## orthorhombic Ru2VO5 [Cmcm]
r²SCAN+U results
volume: 11.7 Å³/atom

## monoclinic CuNbO4 [P21/c]
r2SCAN meta-GGA results
volume: 11.1 Å³/atom

## Mg2(SO4)S [Pna21]
r2SCAN meta-GGA results
volume: 15.9 Å³/atom

## cubic Na4MoSe5 [P213], treated as non-magnetic
r2SCAN meta-GGA results
volume: 26.7 Å³/atom

## orthorhombic YBi2SbTe6 [F222]
r²SCAN+rVV10 results
volume: 35.7 Å³/atom

## Ni2FeF7 [P-1]
r²SCAN+U results
volume: 11.3 Å³/atom

## trigonal Au2InSn2Si3 [P3m1]
r2SCAN meta-GGA results
volume: 23.0 Å³/atom

## orthorhombic Ba2PF [Pnma]
r2SCAN meta-GGA results
volume: 33.6 Å³/atom

## Ca2Y2O5 [P21/m]
r2SCAN meta-GGA results
volume: 14.0 Å³/atom

## trigonal PaZr3Re6Os2 [P3m1]
r2SCAN meta-GGA results
volume: 17.6 Å³/atom

## cubic FeSc3O6 [Ia-3]
r²SCAN+U results
volume: 11.6 Å³/atom

## monoclinic Cu6ZnSn [P21/m]
r2SCAN meta-GGA results
volume: 13.0 Å³/atom

## tetragonal ZrNb2O5 [I-4m2]
r2SCAN meta-GGA results
volume: 13.0 Å³/atom

## tetragonal CaFe3O4 [I-42m]
r2SCAN meta-GGA results
volume: 11.8 Å³/atom

## rhombohedral zinc silicate [R-3]
HSE06 hybrid DFT results
volume: 12.5 Å³/atom
expt.: volume 12.46 Å³/atom (diffraction)

## tetragonal MnNi3Al2 [P4/mmm]
r2SCAN meta-GGA results
volume: 11.9 Å³/atom

## CuIn2GeO6 [P21/c]
r2SCAN meta-GGA results
volume: 10.9 Å³/atom

## monoclinic Ca3NbO5 [P21/c]
HSE06 hybrid DFT results
volume: 13.1 Å³/atom

## CdO [P63/mmc]
r2SCAN meta-GGA results
volume: 15.3 Å³/atom
expt.: CdO (Fm-3m): volume 12.95 Å³/atom (diffraction)

## monoclinic Mg2Ga2O5 [C2/m], treated as non-magnetic
r2SCAN meta-GGA results
volume: 10.1 Å³/atom

## monoclinic Mg2HfAs [Pm]
r²SCAN+rVV10 results
volume: 21.1 Å³/atom

## hexagonal TiNb4Se8 [P63/mmc]
r²SCAN+rVV10 results
volume: 20.6 Å³/atom

## orthorhombic Fe2MoO6 [Pbcn]
r²SCAN+U results
volume: 10.7 Å³/atom

## Ruddlesden-Popper strontium orthostannate [I4/mmm]
r2SCAN meta-GGA results
volume: 14.8 Å³/atom

## triclinic Cu2PF [P-1]
r²SCAN+rVV10 results
volume: 13.6 Å³/atom

## triclinic BiIn3Te6 [P-1]
r²SCAN+rVV10 results
volume: 36.2 Å³/atom

## triclinic Sc2WTe5 [P1]
r²SCAN+rVV10 results
volume: 28.4 Å³/atom

## monoclinic FeInIrS5 [P2/m]
HSE06+D3 results
volume: 18.7 Å³/atom

## monoclinic Sr2Fe2As3P [Pm]
r2SCAN meta-GGA results
volume: 21.8 Å³/atom

## triclinic BaCu3PSe5 [P1]
r2SCAN meta-GGA results
volume: 24.1 Å³/atom

## monoclinic Bi2GeSe5 [P21/c]
r²SCAN+rVV10 results
volume: 29.6 Å³/atom

## Nb15Fe16Sb16 [I-43m]
r2SCAN meta-GGA results
volume: 17.8 Å³/atom